Computed values

compound  space group  case  theory  remark  calculated electronic band gap [eV]  measured
tetragonal BaY2O2  I4/mmm, no. 139  -  LAK  -  0.00  -
Hf2SnS4TeSe  Cm  +1.12% shear strain between [100] and [010]  HSE06+D3(BJ)  doubtful  0.46  -
trigonal Sn2As2Te5  P-3m1, no. 164  -  r2SCAN+rVV10  -  0.17  -
tetragonal HfZr3Cu2  P4mm, no. 99  -  hybrid DFT (HSE06)  -  0.00  -
rhombohedral KNa2InCl6  R-3, no. 148  -  TPSSh  -  4.92  -
orthorhombic SnPtO4  Cmmm, no. 65  -  hybrid DFT (HSE06)  -  1.41  -
Rb2PtTe2  Immm  -  hybrid DFT (HSE06)  -  1.70  -
GaAlBP3  P3m1  -  TASK  -  1.64  -
orthorhombic BaS2  Immm, no. 71  +1.2% biaxial strain parallel to (010)  DFT (PBEsol)  -  0.77  BaS2 (C2/c): band gap = 2.72 eV (nanostructure, diffuse reflectance)
monoclinic Ag3AlGa2O6  C2/m, no. 12  uniaxial ε_[001] = +2%, ε⊥ = 0  DD-r2SCANH  -  2.64  -
trigonal LaYCN2O2  P3m1, no. 156  under an applied pressure of 15 GPa  HISS+SOC  -  5.75  -
orthorhombic Sc7InN8  Cmmm, no. 65  -  hybrid DFT (HSE06)  -  1.49  -
rhombohedral CdHgZn2S4  R3m, no. 160  -  hybrid DFT (HSE06)  -  1.65  -
cubic NaRhO2  Fd-3m, no. 227  -  DFT (r2SCAN)  -  1.78  NaRhO2 (R-3m): band gap = 1.8 eV (298 K, UV-vis diffuse reflectance)
NiSn  P63/mmc  on the lattice of AuSn  optB86b-vdW  -  0.00  -
orthorhombic PtSiS  Pca2_1, no. 29  under an applied pressure of 10 GPa  hybrid DFT (HSE06)  -  2.06  -
tetragonal ScNbMn2  P4/mmm, no. 123  -  PBEsol+DMFT  -  0.00  -
orthorhombic PbZnS2  Pmn2_1, no. 31  under an applied pressure of 2 GPa  hybrid DFT (HSE06)  -  0.87  -
cubic Ba2MnTeO6  Fm-3m, no. 225  +1.5% biaxial strain parallel to (001)  hybrid DFT (HSE06)  not the ground state  2.17  -
orthorhombic YZrAg2  Amm2, no. 38  -  DFT (r2SCAN)  -  0.00  -
tetragonal HfPtAgCu  I-4m2, no. 119  at the lattice parameters of HfPtPdCu  MVS  -  0.00  -
NbOClBr2  C2  -  DFT (r2SCAN)  -  2.32  -
rhombohedral In3GaSe3S  R3m, no. 160  strained +3% in shear between [1-100] and [0001]  r2SCAN+D3(BJ)  -  0.91  -
trigonal Cd2SCl2  P-3m1, no. 164  -  HSE06+D3(BJ)  -  3.02  -
tetragonal TaNbAgNi  P4mm, no. 99  -  AM05  -  0.00  -
MgCdPbZnSe4  I-4  -  HSE12s  -  1.91  -
trigonal Cd3HgSTe3  P3m1, no. 156  ε_[11-20] = -1%, uniaxial  SOGGA11-X  -  2.07  -
VCu3  Fm-3m  -  DFT (r2SCAN)  -  0.00  -
WPt3  I4/mmm  -  WC  -  0.00  -
KInS2  R3m  on the lattice of TlInS2  DFT (PBEsol)  -  2.02  -
Co6Zn3Si2Ge  Cmmm  +1% biaxial strain in the (001) plane  HSE12  -  0.00  -
orthorhombic BaPb3S4  Cmmm, no. 65  uniaxial ε_[010] = +1.6%, ε⊥ = 0  hybrid DFT (HSE06)  -  1.43  -